Computed values

formula	space group	system	theory	result	lab value
CaY2HfCON2	P4/nmm	-	r²SCAN	E_form -2.00 eV per atom	-
cubic gadolinium pyrogermanate	-	-	HSE	calculated bandgap energy 4.71 eV	-
Cd3ZnBe2S6	I-42d	-	r2SCAN+rVV10	mass density 4.27 g cm⁻³; energy relative to competing phases 27 meV per atom; cohesive energy Ec 3.60 eV per atom	-
Ca2NiPdGe2	P-4m2	-	r²SCAN	magnetic moment 0.00 Bohr magnetons per atom	-
LaAl3C3	Pnma, no. 62	(100) face	r²SCAN	surface energy per unit area 1.47 J m⁻²	-
Ni3Sn	Pmmn, no. 59	(001) face, NSP calculation	r²SCAN	surface energy per unit area 1.44 J m⁻²	-
CeZr2N4	Pnma, no. 62	-	r²SCAN	calculated smallest direct gap 0.55 eV	-
Cu2Au3Al12Si	C2/m, no. 12	-	r²SCAN	magnetic moment 0.00 Bohr magnetons per atom	-
LiBiO2	Ibam, no. 72	-	r2SCAN+rVV10	energy cost of exfoliation per unit area (ΔE_exf) 30.0 meV/Å^2	-
KCa2La5Eu4	P-3m1, no. 164	-	r2SCAN+rVV10	modulus of elasticity in shear 9 GPa; modulus of elasticity 23 GPa	-
ordered Mg0.25Cd0.75S	Pm-3m, no. 221	-	DD-RSH-CAM with spin-orbit coupling	calculated DD-RSH-CAM minimum direct gap minus fundamental gap 0.71 eV	-
Rb4Ba4TiNb2WO15(O2)	P1	-	r²SCAN	E_form -2.74 eV per atom	-
CaZnGeO4	Pnma, no. 62	-	r²SCAN	volume 12.9 Å³ per atom	-
Bi2In3O5F5	P-1	(100) surface	r²SCAN	surface energy per unit area 0.55 J m⁻²	-
Pd5AgSn2	Pbam	-	r²SCAN	mass density 11.12 g cm⁻³; energy relative to competing phases 32 meV per atom; cohesive energy Ec 4.15 eV per atom; electronic density of states at the Fermi level N(EF) 0.45 per eV per atom	-
K2TiAs2	Ibam, no. 72	elements: metals	r²SCAN	minimum anti-site pair energy 3.35 eV	-
BaTaN2	P4/nmm	-	r²SCAN	E_form -1.18 eV per atom	-
Hf19C16As4	P-3m1, no. 164	(0001) face	r2SCAN+rVV10	WF 5.82 eV	-
AuTaO4	P2/c, no. 13	-	r²SCAN	E_form -1.77 eV per atom	-
Sr3Ga3Ge2SbO14	P321	-	r²SCAN	volume 13.6 Å³ per atom	-
copper(I) tetrabromoaluminate	Pnma, no. 62	-	HISS	HISS-predicted energy gap 4.69 eV; calculated difference between the lowest direct and fundamental band gaps (E_dir − Eg) in HISS 0.00 eV	CuAlBr4 (P-42c): optical gap = 4.39 eV (powder, diffuse reflectance onset)
SrCu2Si	P63/mmc, no. 194	-	r²SCAN	modulus of elasticity in shear 36 GPa; modulus of elasticity 93 GPa	-
LiY6Mg22	R3m, no. 160	-	r²SCAN	volume 24.8 Å³ per atom	-
MgInGaS4	P4122, no. 91	-	r2SCAN+rVV10	volume 20.3 Å³ per atom	-